Calculated properties

PBEsol gives ordered Ge₀.₂₅Si₀.₇₅O₂ (space group Cmmm) a lattice parameter a of 5.987 Å, a cell length b of 6.033 Å, a c-axis length of 5.474 Å, a crystallographic density D_x of 4.785 g/cm³, an avg. NN distance r_NN of 1.783 Å and a min. Ge–1NN distance of 1.860 Å.
PBE gives HfZr₂N₃ (space group I4/mmm) (biaxially strained by +2% in the (100) plane, cell otherwise fixed) a mean density of states in a window of roughly ±0.2 eV centred on E_F of 0.314 states/eV per atom.
PBEsol gives orthorhombic La₂Ti₂O₇ (space group Cmc2₁) ([010]–[100] shear strain: +3.6%) an energy difference ΔE with respect to the unstrained lattice of 3.682 meV/atom and a shearing stress (τ) of 2.628 GPa.
PBEsol gives PdNi₃ (space group Cmmm) an enthalpy of formation of 0.06 eV atom⁻¹.
optB86b-vdW gives hcp Ru (space group P63/mmc) (+2.25% biaxial strain in the (0001) plane, other dimensions held) a mean density of states in a window of roughly ±0.2 eV centred on E_F of 0.837 states/eV per atom, a mean Fermi speed of 6.499 10⁵ m/s, an energy difference ΔE with respect to the unstrained lattice of 30.89 meV/atom and an avg. in-plane stress (+ = tension) of 15.47 GPa.
PBE predicts that Ta₂O₅ (space group Pmmn) has a volume per atom of 14.1 A^3/atom. When Ta2O5 (Pmmm) is measured, the volume is 12.73 Å³/atom (diffraction).
PBE predicts that PbZnSSe (space group R3m) (remark: doubtful: the cell is unstable against strain in DFT) has a stiffness matrix element C11 of 52.06 GPa, a stiffness matrix element C12 of 30.05 GPa, a stiffness matrix element C13 of 26.08 GPa, a stiffness matrix element C33 of 53.43 GPa and a stiffness matrix element C44 of -16.68 GPa.
PBEsol+U predicts that Ti3AlN (space group Pm-3m) has a volume per atom of 14.1 A^3/atom.
r2SCAN gives SrGa₂TiO₆ (space group P4/mmm) an enthalpy of formation of -2.12 eV atom⁻¹.
r2SCAN predicts that TaNb₂WO₈ (space group P1̄) (uniaxial strain ∥ [010]: -2%) has a volume per atom of 11.5 A^3/atom.
LDA gives IrHf₂NbO₈ (space group Cmm2) a crystallographic density D_x of 9.199 g/cm³, an avg. NN distance r_NN of 1.995 Å, a lattice parameter a of 6.680 Å, a cell length b of 6.720 Å, a c-axis length of 6.194 Å and a mean Ir-site bond distance (CN = 6) of 2.034 Å.
GFN1-xTB (tight binding) gives NbWSSe₃ (space group P3m1) a mean density of states in a window of roughly ±0.2 eV centred on E_F of 0.783 states/eV per atom.
PBE+U gives Mn₄InFeO₇ (space group P6₃/mmc) a volume per atom of 13.4 A^3/atom.
MACE-MPA-0 (machine-learned potential) gives HfCrN₂ (space group P3̄m1) a bulk elastic modulus of 146 GPa.
PET-MAD-S 1.6 (machine-learned potential) predicts that MoAl (space group R3̄m) has a volume per atom of 15.1 A^3/atom.
PBEsol predicts that NdInOS (space group P4/nmm) has a crystallographic density D_x of 6.513 g/cm³, an avg. NN distance r_NN of 2.623 Å, a lattice parameter a of 3.939 Å, a c-axis length of 10.09 Å and a mean In-site bond distance (CN = 8) of 2.966 Å.
PBE gives TiWO₅ (space group Amm2) a mean density of states in a window of roughly ±0.2 eV centred on E_F of 0.088 states/eV per atom.
PET-OMat-S (machine-learned potential) gives CSi5N8 (space group I-4) (-1% uniaxial strain along [001]) a volume per atom of 9.0 A^3/atom.
GFN1-xTB (tight binding) gives a free-standing 2D crystal of ZrPtS₄ (uniaxially strained by +1.6% along a shortest lattice vector) an energy difference ΔE with respect to the unstrained lattice of 1.611 meV/atom and a uniaxial stress as force per unit width (positive for tension) of 0.861 N/m.
PBE gives TiWS3Se (space group P3m1) (+1.5% biaxial strain in the (0001) plane) a calculated band gap of 0.00 eV.
PET-OMat-S (machine-learned potential) predicts that TiNb₂N₃ (space group I4/mmm) (uniaxial strain ∥ [110]: +1%) has an energy difference ΔE with respect to the unstrained lattice of 1.799 meV/atom and a uniaxial stress σ (positive in tension) of 5.210 GPa.
PBE gives Ge₃N₂O₃ (space group Cmc2₁) an enthalpy of formation of -0.72 eV atom⁻¹.
PET-OMAD-S (machine-learned potential) predicts that Nb₆CN₅ (space group C2/m) (remark: without LO-TO splitting) has a highest phonon wavenumber at q = 0 (without LO–TO splitting) of 744 cm^-1.
PBE gives Li₆CdIn₅ (space group P3m1) ((0001) plane strained biaxially by -2.4%) (remark: doubtful) a mean density of states in a window of roughly ±0.4 eV centred on E_F of 0.134 states/eV per atom.
PBE gives Ba₂HfO₄ (space group I4/mmm) (remark: without LO-TO splitting) a highest phonon wavenumber at q = 0 (without LO–TO splitting) of 523 cm^-1.
GFN1-xTB (tight binding) gives GeSi2N4 (space group Cc) (-2% uniaxial strain along [001]) a calculated smallest direct gap of 3.664 eV.
WC predicts that a free-standing 2D crystal of CrSBr (-2.4% in-plane uniaxial strain perpendicular to the shortest lattice vector) has a calculated band gap of 0.57 eV.
r2SCAN gives ordered Mg₀.₅Zn₀.₅S₀.₅Se₀.₅ (space group P3m1) a volume per atom of 22.7 A^3/atom.
PBEsol predicts that PbZnHgTe₃ (space group Imm2) has a lattice parameter a of 4.525 Å, a cell length b of 4.556 Å, a c-axis length of 20.71 Å, a crystallographic density D_x of 6.659 g/cm³ and an avg. NN distance r_NN of 2.785 Å.
PBEsol gives Hg5S3Se2 (space group R3m) an enthalpy of formation of -0.20 eV atom⁻¹.
PBE+U predicts that CdMn₂GeO₅ (space group P4/nmm) has a net spin moment of 0.00 Bohr magnetons per atom.
r²SCAN+rVV10 gives AsAl₃B₂N₆ (space group P3m1) (remark: doubtful) a mean density of states in a window of roughly ±0.4 eV centred on E_F of 0.229 states/eV per atom.